Computed values

Sr2Ca2BiSbO [I4mm] by r2SCAN+rVV10 (remark: without LO-TO splitting) → highest zone-center phonon frequency 298 cm-1
Fe2 Ni1 O8 P2 [P2₁/c] by r2SCAN+U (remark: without LO-TO splitting) → highest zone-center phonon frequency 1132 cm-1
B2 F2 O3 Pb1 [P31m] by r²SCAN (remark: without LO-TO splitting) → highest zone-center phonon frequency 1007 cm-1
Cd1 Se1 Te4 Zn4 [Imm2] by r2SCAN+rVV10 (remark: without LO-TO splitting) → highest zone-center phonon frequency 217 cm-1
Cs₄In₂S₅ (cesium indium sulfide) [P-1] by r2SCAN+rVV10 (remark: without LO-TO splitting) → highest zone-center phonon frequency 352 cm-1
CaAuF₄ (calcium gold fluoride) [I4/mcm] by r²SCAN (remark: without LO-TO splitting) → highest zone-center phonon frequency 473 cm-1
NaGdSe₂ (sodium gadolinium selenide) [R-3m] by r2SCAN+rVV10 (remark: without LO-TO splitting) → highest zone-center phonon frequency 189 cm-1
Cs2Mo3O9(SeO3) [P63] by r²SCAN (remark: without LO-TO splitting) → highest zone-center phonon frequency 977 cm-1
BiCu₃S₄ (bismuth copper sulfide) [I-42m] by r²SCAN (remark: without LO-TO splitting) → highest zone-center phonon frequency 295 cm-1
As2 Ba2 Cu1 O8 [C2/m] by r²SCAN (remark: without LO-TO splitting) → highest zone-center phonon frequency 885 cm-1
AgAsO4 [C2/c] by r²SCAN (remark: without LO-TO splitting) → highest zone-center phonon frequency 838 cm-1
Ni2In-type Cu₂In by r²SCAN (remark: has imaginary modes; without LO-TO splitting) → highest zone-center phonon frequency 211 cm-1
Sr₃Al₂HfO₈ (strontium aluminum hafnium oxide) [P-3m1] by r²SCAN (remark: has imaginary modes; without LO-TO splitting) → highest zone-center phonon frequency 920 cm-1
Ge1 Mn1 O1 Te1 [P2₁/m] by r²SCAN (remark: has imaginary modes; without LO-TO splitting) → highest zone-center phonon frequency 520 cm-1
SrLu₂F₈ (strontium lutetium fluoride) [C2/m] by r²SCAN (remark: has imaginary modes; without LO-TO splitting) → highest zone-center phonon frequency 472 cm-1
CsCuC₂ (cesium copper carbide) [P4₂/mmc] by r²SCAN (remark: without LO-TO splitting) → highest zone-center phonon frequency 1982 cm-1; vs observed: highest zone-centre phonon 1945 cm⁻¹ (powder, Raman)